DFT results

crystal	symmetry	theory	remark	result	experiment
bismuth selenoiodide (BiSeI)	#129	vdW-DF3-opt2	-	net magnetization 0.00 μB/atom	-
CaCo3O5	Cmcm	r²SCAN+U	-	density ρ 5.31 g/cm3; decomposition energy (negative if stable) 111 meV per atom	-
cobalt monohydride (CoH)	#194	PBE	-	mean atomic volume 6.4 Å³/atom	-
Li$_{2}$Cu$_{2}$Co$_{5}$O$_{10}$	#164	r2SCAN	the magnetic order is undecided	net magnetization 0.00 μB/atom	-
CsMn$_{3}$O$_{6}$	#12	r²SCAN+U+rVV10	-	density ρ 4.29 g/cm3	-
Pb2TiVO6	P4mm	r²SCAN+U	-	density ρ 7.51 g/cm3; decomposition energy (negative if stable) 8 meV per atom	-
Ba2YbTaO6	Fm-3m	PBE	-	site magnetic moment (max.) 0.81 μB; volume magnetization μ$_{0M}$ 0.08 T; absolute DOS spin polarization at E$_{F}$ 100 %; energy gain of the FM state over the most stable alternative spin configuration 149 meV per magnetic atom	-
HgThSe$_{2}$	#166	r²SCAN+rVV10	-	enthalpy of formation -1.34 eV atom⁻¹	-
KPbCl$_{5}$	#107	r2SCAN	-	net magnetization 0.00 μB/atom	-
lithium aluminum disulfide (LiAlS$_{2}$)	#33	DD-r²SCANH	-	calculated band gap E$_{g}$ 6.35 eV	-
NaLuPd$_{6}$O$_{8}$	#200	r2SCAN	-	calculated band gap E$_{g}$ 0.00 eV	-
CsBaBr$_{3}$	#63	r2SCAN	-	calculated E$_{g}$^dir 5.15 eV	-
K$_{2}$CS$_{3}$·2H$_{2}$O	#1	r2SCAN	-	net magnetization 0.00 μB/atom	-
YTi$_{2}$Te$_{4}$	#12	r2SCAN	-	mean atomic volume 28.7 Å³/atom	-
Cs$_{2}$Zn$_{3}$S$_{4}$	#21	r²SCAN+rVV10	-	enthalpy of formation -1.15 eV atom⁻¹	-
potassium aluminum sulfate (KAl(SO$_{4}$)$_{2}$)	#147	r2SCAN	-	mean atomic volume 12.8 Å³/atom	KAl(SO4)2 (P321): volume 12.72 Å³/atom (diffraction)